PET-OMat-S+D3(BJ) (machine-learned potential) run on cubic boron arsenide (F-43m), biaxially strained by -3% in the (001) plane finished: atomic volume = 13.0 A^3/atom [observed: unstrained BAs (F-43m): volume 13.63 Å³/atom (diffraction)]